Simulation summary

Formula  Space group  Case  measured  Method  Remark  Result
oxidative addition of SiH₂Cl₂ to Rh(acac)(CO) to form Rh(SiH₂Cl)(acac)Cl(CO) in the gas phase  -  acac: acetylacetonate  -  transition-state theory with Eckart tunneling on ωB97M-V//ωB97X-D3(BJ)  this method missed its lab check on rates; in ωB97M-V at 300 °C it's limited by collisions, so only an upper bound; overstated, as the saddle lies below the reactants; may be far slower at low pressure  common logarithm of the high-pressure limiting rate coefficient in cm³ molecule⁻¹ s⁻¹ at 100 °C -9.6; common logarithm of the high-pressure limiting rate coefficient in cm³ molecule⁻¹ s⁻¹ at 200 °C -9.5; common logarithm of the high-pressure limiting rate coefficient in cm³ molecule⁻¹ s⁻¹ at 300 °C -9.5; common logarithm of the high-pressure limiting rate coefficient in cm³ molecule⁻¹ s⁻¹ at 400 °C -9.8
hydroxylated m-ZrO₂(-111) with 4.5 bridging OH/nm²  -  reaction O-H* + Hf(NMe2)4 → O-Hf(NMe2)3* + HNMe2 (Hf(NMe2)4 = tetrakis(dimethylamido)hafnium) at a full inhibitor layer of butanal (bound by butanal + H* → C4H9O*; 3.0 per nm²), surface cell area 1.33 nm²  -  HSE06-D3(BJ)//r²SCAN+rVV10  not checked against measurements; the separated products may be too high  net reaction energy with reactants and products at infinite separation -0.95 eV
gas-phase reaction AuCl(N2) → AuCl + N2  -  -  -  PBE0-D3(BJ)  this method missed its lab check  ΔH_diss(298 K) of the bond 117.6 kJ/mol; reaction entropy change at 298 K, 1 bar 142 J/(mol K)
bare Si(100), with buckled dimers (p(2×2))  -  Cl atom (in Cl2Sn; bonded to Sn, and to Si of the surface; one of 2 alike) of reacted SnCl4 (split into Cl2Sn (on Si) and 2 × Cl (on Si)), coverage 0.85 per nm²  -  r²SCAN ΔSCF on r²SCAN+rVV10 geometries  not checked against measurements; other products may be lower  Cl 2p3/2 binding energy shift relative to Cl bonded to Sn in gas-phase SnCl₄ -2.01 eV; initial-state contribution to the chlorine 2p3/2 chemical shift from chlorine bonded to tin in SnCl₄ vapour 0.21 eV; screening term in ΔE_B(Cl 2p3/2) relative to Sn-bound Cl in SnCl₄(g) -2.22 eV
clean Mo(110) surface  -  full inhibitor layer of 1,3-dimethylimidazol-2-ylidene (bound by IMe → C5H7N2* + ½ H2), 1.54 nm² supercell, coverage of 2.6 molecules/nm²  -  rev-vdW-DF2//r²SCAN+rVV10  r2SCAN+rVV10 missed its lab check on layers' densities and losses  layer-averaged reaction energy per molecule -2.56 eV; reaction energy for re-adsorption of the most weakly bound molecule -1.83 eV
Zr–N bond scission in Zr(OH)₃-NHZr(OH)₃ (oxidized Zr nitride surface cluster) by aqueous H₂O₂ with retention of the O–O bond  -  plus 3 explicit H2O, etchant conc. 1 M, route beginning with attachment of the incoming group to the metal  -  B3LYP-D4/C-PCM  this method missed its lab check; the metal has fewer neighbors than in many solids, so may react far more easily than its film; the metal may hold too few waters; ωB97M-V's barriers on metals are below measured ones; forms with a further bridge, which can be much lower, were left out  free energy rise between the two structures that determine the ωB97M-V barrier (25 °C) 38.5 kJ/mol
LaIn₃  Pm-3m  -  a = 4.732 Å  DFT (r2SCAN)  -  lattice parameter a 4.769 Å
SiOCH, modeled as methylated amorphous SiO₂ with 2.8 Si-CH₃ and 1.4 OH per nm²  -  (2,4-dimethylpentadienyl)(ethylcyclopentadienyl)ruthenium adsorbed on a full inhibitor layer of acetic acid (bound by AcOH + OH* → C2H3O2* + H2O; 0.7 per nm²), surface cell area 1.45 nm²  -  transition-state theory on optB88-vdW//r²SCAN+rVV10  not checked against measurements; one patch of a glass that a learned potential made; the slab may have a lower form; with estimated vibrations  log10 of the first-order rate constant for molecular desorption in s⁻¹ at 150 °C 9.5; log10 of the first-order rate constant for molecular desorption in s⁻¹ at 250 °C 11.3; log10 of the first-order rate constant for molecular desorption in s⁻¹ at 350 °C 12.5
Ir single atom + V_S(top) + V_S(bottom), nearest pair, in free-standing 1T-ZrS₂ monolayer  -  -  -  RPBE on r²SCAN+rVV10 geometries  the same calculation in r2SCAN+rVV10 missed its lab check; the empty opening is metastable  binding energy at the most stable site, relative to the free atom (positive = bound) 6.66 eV; E_TS (through-sheet penetration, free atom = 0) -4.98 eV; energy of the lowest-energy site referenced to the adatom on the pristine sheet -2.09 eV; ΔE_TS for passing through the sheet (ref. adatom on pristine sheet) -0.41 eV
an O vacancy holding one H in amorphous In-Ga-Zn oxide (In:Ga:Zn = 10:1:1)  -  mean over sites  -  DFT (r2SCAN)  a learned potential made the glass; not checked against measurements; in r2SCAN it would probably ionise first at some sites  easiest single-hop barrier for conversion of metal-bound hydrogen to hydroxyl, charge state +1 1.08 eV; smallest activation energy for an elementary H jump between metal cations, charge state +1 1.63 eV
Lu₅Au₂Te₂  Cmce  r2SCAN-relaxed structure, b < c < a  -  r²SCAN + spin-orbit coupling  without dispersion, so weakly bound layers or chains may lie too far apart  a-axis ρ₀λ figure of merit in the constant-mean-free-path approximation 83.0 ×10⁻¹⁶ Ω m²; resistivity–mean free path product for transport along b, constant-λ approximation 47.4 ×10⁻¹⁶ Ω m²; ρ₀λ product along c (constant mean free path approximation) 34.1 ×10⁻¹⁶ Ω m²; ρ_0λ from the directionally averaged conductivity in the constant-mean-free-path approximation 48.1 ×10⁻¹⁶ Ω m²
Hf-doped wurtzite GaN with Hf on 18.8% of cation sites and charge-compensating vacancies on 6.25% of cation sites  -  zero stress, one Ga₃₆Hf₉N₄₈ special quasirandom structure (SQS)  -  hybrid DFT (HSE06)  not checked against measurements  clamped static relative permittivity perpendicular to the c axis 10.17; κ_33 (static, fixed strain) 15.17
monoclinic ZrO₂ (P21/c) alloyed with Si at 6.25% of the metal sites  -  film constrained in plane to the (001) net of the polar phase, biaxially strained by -1%, own lowest-energy orientation, alloy modeled by one Zr₃₀Si₂O₆₄ SQS  -  r²SCAN+rVV10  not checked against measurements; the monoclinic phase is strongly distorted  ε_r^S (static, mean) 19.0; out-of-plane static permittivity at fixed strain, long axis along the film normal and twofold axis in plane 17.1; average high-frequency dielectric constant ε_∞ 4.75; lowest principal static κ at fixed strain 16.6; intermediate principal static dielectric constant (strain-clamped) 18.3; largest eigenvalue of the static dielectric tensor at fixed strain 22.1
P(O)H₂ → PH₂ + O (gas phase)  -  -  -  CCSD(T)//ωB97X-D3(BJ)  not checked against measurements  0 K bond dissociation energy 4.56 eV
BeO  P6₃mc  inversion boundary (IDB* model) with (10-10) boundary plane  -  DFT (r2SCAN)  -  excess volume per unit fault area, ΔV/A 0.022 Å
surface reaction Mo(NH₂)F₂(ads) → Mo(NH₂)F(ads) + F(ads) on the Mo/N-terminated (001) plane of β-Mo₂N  -  -  -  harmonic transition-state theory on rev-vdW-DF2  this method missed its lab check on barriers  base-10 logarithm of the forward reaction rate constant in s⁻¹ at 200 °C 7.4; base-10 logarithm of the forward reaction rate constant in s⁻¹ at 300 °C 8.3; base-10 logarithm of the forward reaction rate constant in s⁻¹ at 400 °C 9.0; log10 k_b (s⁻¹ per site, unit coverages) at 300 °C 8.6
EtSH adsorbed on hydroxylated wurtzite ZnO(10-10), with 3.0 terminal OH, 3.0 bridging OH and 3.0 H2O per nm²  -  undissociated, 0.75 molecules/nm²  -  r²SCAN+rVV10  not checked against measurements; at best metastable, as a reacted form is lower in r2SCAN+rVV10  adsorbate binding energy E_b (more negative = stronger binding) -0.54 eV
nitrogen substituting for oxygen in amorphous indium zinc oxide with In:Zn = 1:5  -  mean over sites, Fermi level at the conduction band minimum, against ½N₂ and ½O₂  -  HISS  a learned potential made the glass; not checked against measurements, and a related check on crystals missed  formation energy in charge state +1 5.84 eV; formation energy in charge state -1 3.90 eV
Pmmn Cu3Al(100) roughened by 0.5 monolayer of its own atoms on random lattice sites  -  mean of 2 samples, 92 Å² surface cell, with the a axis shorter than b  -  DFT (r2SCAN)  not checked against measurements  share of surface-reflected electrons that conserve k∥ 0.37; electron interband reflection coefficient 0.61
surface-bound SiClCH₂CHCH₂ on silicon-terminated NiSi₂(111)  -  -  -  r²SCAN+rVV10//rev-vdW-DF2  the same calculation in rev-vdW-DF2 missed its lab check  formation energy relative to CH₄(g), SiH₄(g), HCl(g) and H₂(g) 1.05 eV
gaseous V(NEtMe)⁻  -  quartet, anion of: (ethylmethylamido)vanadium  -  ωB97X-D3(BJ)  -  ZPE 2.964 eV
reaction Ru(C6H6)(chd)* → Ru(cyclo[CH2CHCHCHCHCH])(C6H6)* + H* on Ru(0001) precovered with 7.5 O per nm²  -  1.59 nm² cell, chd: 1,3-cyclohexadiene  -  rev-vdW-DF2  this method missed its lab check on clean surfaces' barriers; any barrier to entering the layer is left out  transition-state energy relative to the gas-phase reactant -0.15 eV
non-crystalline In-Zn oxide of metal composition In:Zn = 1:3  -  O atom (bonded to 5 Zn; to 4 Zn without the defect; 3.75 Å from the defect) at interstitial H (charge -1; as a hydroxyl; nearest metals Zn at 2.2 Å, Zn at 2.4 Å, Zn at 2.4 Å, Zn at 2.4 Å and Zn at 2.4 Å)  -  HSE06 on r²SCAN geometries  such values missed their lab check; a learned potential made the glass; it may ionize in a larger cell; metals trap two of the electrons, and in HSE06 such forms are almost never as stable as charge +1  ¹⁷O quadrupolar coupling constant C_Q 2.67 MHz
the gas-phase dissociation Al(GeH3)Cl2 → AlCl2 + GeH3  -  -  -  PBE0-D3(BJ)//ωB97X-D3(BJ)  not checked against measurements  0 K bond dissociation energy 2.87 eV
a-SiCN:H with 39 at.% H (modeled as Si₃₆N₂₂C₂₈H₅₄)  -  one H2O molecule  -  transition-state theory on r²SCAN+rVV10  not checked against measurements; the glass is a bond-switching model; for the intact gas, which may also react with the glass; uncertain by an order of magnitude or more; a real film may be far more permeable  log10 of the permeability coefficient in mol/(m·s·Pa) at infinite dilution and 200 °C, median over 5 simulation cells -15.6; log10 of the permeability coefficient in mol/(m·s·Pa) at infinite dilution and 400 °C, median over 5 simulation cells -15.3
gaseous AsBr3  -  name: arsenic tribromide  -  CCSD(T)//ωB97X-D3(BJ)  not checked against measurements  first adiabatic ionization energy 9.76 eV; vertical electron affinity 0.58 eV; adiabatic electron affinity 1.99 eV; E(neutral) − E(anion) at the anion's equilibrium geometry 3.85 eV
C  Fd-3m  substitutional Tl on the C site at the (111) intrinsic stacking fault, charge state -1  -  DFT (r2SCAN)  -  net atomic charge of Tl from Bader analysis, site nearest the fault plane 0.96 e; nearest-neighbor distance of Tl on the site nearest the fault plane 1.919 Å; Bader charge of Tl far from the fault 0.94 e; distance between Tl and its closest neighboring atom, far from the fault 1.927 Å
an isolated pair of neutral S and Re atoms  -  lowest electronic state found, head-on collision, by centre-of-mass energy  -  scalar-relativistic Hartree-Fock  not checked against measurements; lacks spin-orbit coupling, which matters here  distance of closest approach at 1 eV 1.809 Å; distance of closest approach at 3 eV 1.720 Å; distance of closest approach at 10 eV 1.553 Å; distance of closest approach at 30 eV 1.332 Å; distance of closest approach at 100 eV 1.061 Å
SiHN(CH₃)₂_ad → SiN(CH₃)₂_ad + H_ad on PtSi (011) (Si-terminated, axes b < a < c)  -  -  -  harmonic transition-state theory on optB88-vdW//rev-vdW-DF2  the same calculation in rev-vdW-DF2 missed its lab check on barriers  base-10 logarithm of the forward reaction rate constant in s⁻¹ at 200 °C 8.8; base-10 logarithm of the forward reaction rate constant in s⁻¹ at 300 °C 9.6; base-10 logarithm of the forward reaction rate constant in s⁻¹ at 400 °C 10.1; log10 k_b (s⁻¹ per site, unit coverages) at 300 °C 7.2
Ta4AlC3  P63/mmc  r2SCAN structure  -  r²SCAN + spin-orbit coupling  -  G/A (ballistic) across (0001) 0.301 ×10¹⁵ S/m²; G/A (ballistic) across (10-10) 0.403 ×10¹⁵ S/m²; G/A (ballistic) across (11-20) 0.411 ×10¹⁵ S/m²; G/A (ballistic) across (10-11) 0.403 ×10¹⁵ S/m²
gaseous Rh(OAc)2⁺  -  singlet, cation of: bis(acetato)rhodium  -  ωB97M-V//ωB97X-D3(BJ)  a ground state's spin is unsure  electronic energy of the triplet state with respect to the singlet state 0.07 eV
gas-phase dissociation InCl2(NMe2)⁻ → InCl(NMe2) + Cl⁻  -  -  -  ωB97M-V//ωB97X-D3(BJ)  not checked against measurements  dissociation energy (T = 0 K) 1.97 eV